hexagonal NbReSe4 in P-6m2, no. 187 by rev-vdW-DF2 -> mean density of states in a window of roughly ±0.2 eV centred on E_F 0.789 states/eV per atom
BiF3 in Fm-3m by DFT-PBEsol -> m_h* (harmonic average over directions) 1.687 m_0
rhombohedral InBPAs in R3m, no. 160, at a pressure of 5 GPa by DFT-PBE -> atomic volume 17.1 Å^3/atom
kappa-AlCo3C, fixed MgCo3C cell by TPSS (remark: doubtful) -> mean density of states in a window of roughly ±0.2 eV centred on E_F 0.827 states/eV per atom, degree of spin polarisation around E_F 12.55 %
GaBN2 in R3m, at 10 GPa by PET-OMat-S (machine-learned potential) (remark: without LO-TO splitting) -> top zone-centre optical mode 1088 cm⁻¹
AlB2-type scandium diboride, at a pressure of 3 GPa by DFT-PBE -> mean density of states in a window of roughly ±0.2 eV centred on E_F 0.307 states/eV per atom, average band velocity magnitude at E_F 6.015 10⁵ m/s, direction-averaged Drude plasma frequency 5.592 eV, unscreened plasma energy in the basal plane 5.724 eV, c-axis unscreened plasma energy 5.316 eV, mean ρ_0 × λ over crystal directions 9.909 10⁻¹⁶ Ω m²
orthorhombic RuRhCo2 in Cmmm, no. 65, +0.8% isotropic strain within the (001) plane by DFT-PBEsol -> mean density of states in a window of roughly ±0.2 eV centred on E_F 1.374 states/eV per atom, average band velocity magnitude at E_F 3.530 10⁵ m/s, degree of spin polarisation around E_F -0.71 %, highest spin magnetic moment among all atomic sites 0.897 Bohr magnetons, E(ε) − E(0) 2.460 meV/atom, average in-plane stress (tensile positive) 4.295 GPa
monoclinic Pb2SiSe4 in P2_1/c, no. 14 by DFT-r2SCAN -> shortest bond length from Se to its first coordination sphere 2.272 Å, longest Se bond length in the first coordination shell 2.289 Å
orthorhombic La2ScMo in Pmm2, no. 25 by DFT (LDA) -> atomic volume 22.9 Å^3/atom
rhombohedral PbMgZr2O6 in R3m, no. 160 by DFT-PBEsol -> m_e* 0.63 m_0
tetragonal Mn3Cu3CdAl5 in P4mm, no. 99 by MACE-MPA-0 (machine-learned potential) -> polycrystalline shear modulus in the Voigt-Reuss-Hill approximation 34.12 GPa, VRH-averaged elastic modulus E 92.23 GPa, elastic tensor component C11 164.3 GPa, elastic tensor component C12 78.40 GPa, elastic tensor component C13 105.6 GPa, elastic tensor component C33 99.36 GPa
tetragonal LiCrF4 in I4_1/amd, no. 141 by DFT-PBE -> atomic volume 11.2 Å^3/atom
trigonal Ge2Y2Te5 in P-3m1, no. 164, ε_[1-100] = -0.5%, uniaxial by DFT (LDA) -> m_e* 0.87 m_0
hexagonal YCl3 (yttrium chloride) in P6_3/m, no. 176 by DFT-PBEsol -> enthalpy of formation -2.35 eV per atom [experimental value: YCl3 (γ): formation enthalpy -234.8 kcal/mol (298 K)]
trigonal Hf4SSe7 in P3m1, no. 156, +1% isotropic strain within the (0001) plane by DFT (LDA) -> atomic volume 23.3 Å^3/atom
tetragonal LiGaO2 (lithium gallate) in P4mm, no. 99 by DFT (LDA) (remark: doubtful) -> mean density of states in a window of roughly ±0.2 eV centred on E_F 0.037 states/eV per atom
tetragonal GaPO4 (gallium phosphate) in I-4, no. 82 by DFT-PBE -> lowest q = 0 optical phonon frequency ν_opt (minus sign if imaginary) 129.3 cm⁻¹, orientationally averaged electronic relative permittivity ε_r,∞ 2.442, static refractive index n(0) averaged over directions 1.563, refractive index difference n_e − n_o 0.013 [experimental value: GaPO4 (P3121): electronic permittivity 2.57 (optical); GaPO4 (quartz type, P3121): refractive index 1.603 (at 589 nm)]
cubic perovskite lead hafnate, relaxed from Pm-3m by DFT (LDA) -> atomic volume 13.5 Å^3/atom [experimental value: PbHfO3 (Pbam): volume 14.12 Å³/atom (diffraction)]
rhombohedral ZnPtAs2 in R3m, no. 160 by PET-MAD-S 1.6 (machine-learned potential) -> elastic tensor component C44 7.93 GPa, isotropic Poisson ratio (VRH) 0.431, longitudinal sound velocity v_l (polycrystalline) 3.466 km s⁻¹, transverse sound velocity v_t of the polycrystalline aggregate 1.203 km s⁻¹, θ_D from elastic constants 145.6 K
Pb3MgO4 in P4/mmm by SevenNet-0 (machine-learned potential) (remark: without LO-TO splitting) -> top zone-centre optical mode 610 cm⁻¹
O3-type NaCrS2 in R-3m, -1% biaxial strain in the (0001) plane by DFT-PBEsol (remark: without LO-TO splitting) -> top zone-centre optical mode 326 cm⁻¹
rhombohedral MgLa2WO6 in R-3, no. 148, +1.2% isotropic strain within the (11-20) plane by DFT-r2SCAN -> atomic volume 12.6 Å^3/atom
Sn2HfTiO6 in Amm2 by DFT-HSE06 -> calculated minimum direct energy gap 3.031 eV
monoclinic Ge2Bi2Te5 in Cm, no. 8, ε_[010] = -2%, uniaxial by DFT-PBEsol (remark: doubtful) -> calculated E_g 0.38 eV